- orthorhombic MgCd3O4 [Pmmm, No. 47], +1.5% biaxial strain in the (001) plane: AM05 mean density of states in a window of roughly ±0.2 eV centred on EF 0.090 states/eV per atom, energy difference ΔE with respect to the unstrained lattice 4.202 meV per atom, average of the two in-plane principal stresses (tension taken as positive) 3.569 GPa
- MoNi5Al4 [P4/mmm]: AM05 cell volume per atom 12 A^3/atom
- orthorhombic CoNi [Pmma, No. 51], at 20 GPa: PBEsol+DMFT largest persistent d-electron local moment in the paramagnet 0.850 Bohr magnetons, max. d-shell μ_inst 1.604 Bohr magnetons, quasiparticle mass enhancement 2.157
- 4H-SiC [P63mc, No. 186]: MS2 computed energy gap 2.6 eV [lab value: band gap 3.1 eV (4H, 298 K)]
- triclinic C4H6N4O3S2 [P-1, No. 2], at 2 GPa: rVV10 (remark: doubtful: the cell isn't fully relaxed) hole conductivity effective mass (directional harmonic mean) 4.671 m0
- tetragonal Cs2NbBr2I4 [I4/mmm, No. 139]: rSCAN (remark: doubtful: it includes the strain energy of another functional's geometry) E_f -1.4 eV/atom
- orthorhombic AgAlTe2 [Amm2, No. 38]: r²SCAN E_f -0.3 eV/atom
- pyrite-type MnTe2 [Pa-3, No. 205]: r²SCAN+rVV10 E_f -0.4 eV/atom [lab value: formation enthalpy -124.7 kJ/mol (powder, 298 K, EMF with liquid electrolyte)]
- tetragonal SrVAlS4 [P4/nbm, No. 125]: r²SCAN cell volume per atom 24 A^3/atom
- VTaS4 [P-1]: PBEsol vt (polycrystal) 3.292 km s⁻¹, elastic-constant Debye temperature TD 417.4 K
- C10H6Ga2F4N4 [C2/m], +3% uniaxial strain along [001]: HSE06+BSE electron–hole binding energy of the lowest direct excitonic state 1.505 eV, lowest dipole-allowed exciton energy 3.635 eV, index of refraction n at a wavelength of 589 nm accounting for electron-hole attraction 1.841
- monoclinic AlGaTe2 [Cm, No. 8], +3% biaxial strain in the (001) plane: TM hole conductivity effective mass (directional harmonic mean) 0.300 m0
- tetragonal AuCu2S2 [I4/mmm, No. 139]: r²SCAN+D3(BJ) crystallographic density Dx 7.739 g cm⁻³, average nearest-neighbor distance ⟨dNN⟩ 2.338 Å, cell parameter a 3.322 Å, c-axis lattice parameter 15.10 Å, average Cu-site bond length (4 nearest neighbors) 2.351 Å
- tetragonal Fe5Si7 [I4mm, No. 107]: r²SCAN magnetic moment per atom 0.4 μ_B/atom
- ZrMnO4 [P21/c]: PBEsol hole conductivity effective mass (directional harmonic mean) 2.329 m0, largest local magnetic moment (spin contribution) 2.616 Bohr magnetons
- monoclinic Sr3MoO6 [P21/c, No. 14]: r²SCAN computed minimum direct energy gap 2.857 eV
- C15 LaOs2 [Fd-3m]: r²SCAN mean density of states in a window of roughly ±0.2 eV centred on EF 1.155 states/eV per atom
- Mg3Zn2S2Te3 [Imm2]: r²SCAN Voigt–Reuss–Hill shear modulus 18.64 GPa, Hill-averaged Young's modulus 49.73 GPa, Hill-averaged Poisson ratio 0.334, longitudinal acoustic velocity (polycrystalline average) 4.334 km s⁻¹, vt (polycrystal) 2.165 km s⁻¹
- tetragonal Ni4Pd3 [I4/mmm, No. 139]: PBEsol+SOC magnetic moment per atom 0.5 μ_B/atom
- tetragonal Ba2Li2STeF2 [P4mm, No. 99]: PET-MAD-S 1.6 (machine-learned potential) Voigt–Reuss–Hill shear modulus 26.61 GPa, Hill-averaged Young's modulus 65.82 GPa, C11 91.21 GPa, C12 11.95 GPa, C13 28.72 GPa, C33 57.19 GPa
- hexagonal Ti3Pd2PtIn3 [P-62m, No. 189], +3.6% uniaxial strain along [0001]: PET-OMat-S (machine-learned potential) energy difference ΔE with respect to the unstrained lattice 1.672 meV per atom, σ_uniaxial (tensile > 0) 1.033 GPa
- tetragonal MgPd4Ag4 [I4/mmm, No. 139]: r²SCAN mean density of states in a window of roughly ±0.2 eV centred on EF 0.313 states/eV per atom
- tetragonal Hf3Ta3In2 [I4mm, No. 107]: PBEsol bulk modulus B0 133 GPa
- monoclinic HfTa2TiO8 [P2/m, No. 10], at 2.5 GPa: HSE06 largest local magnetic moment (spin contribution) 0.910 Bohr magnetons
- Rh7Zn [Fm-3m]: HSE06 longitudinal acoustic velocity (polycrystalline average) 6.122 km s⁻¹, vt (polycrystal) 3.407 km s⁻¹, elastic-constant Debye temperature TD 474.6 K
- trigonal Mo4Cu3Ni3 [P3m1, No. 156]: MACE-MPA-0 (machine-learned potential) cell volume per atom 14 A^3/atom
- rhombohedral Zn2Sc3AlO8 [R-3m, No. 166]: SevenNet-l3i5 (machine-learned potential) E_f -2.8 eV/atom
- monoclinic ScBr2I [C2/m, No. 12]: rev-vdW-DF2 bulk modulus B0 16 GPa
- TiSn2VSe3S5 [Pm]: r²SCAN+D3(BJ) cell volume per atom 22 A^3/atom
- tetragonal Y2Co5P2 [P4/mmm, No. 123]: PET-OMat-S (machine-learned potential) cell volume per atom 14 A^3/atom
- orthorhombic ZrBi2Sb [Cmc21, No. 36]: HSE06 lowest optical-branch frequency at the BZ center (negative for an imaginary mode) 43.97 1/cm
- monoclinic MgAg5 [C2/m, No. 12]: SevenNet-0 (machine-learned potential) bulk modulus B0 82 GPa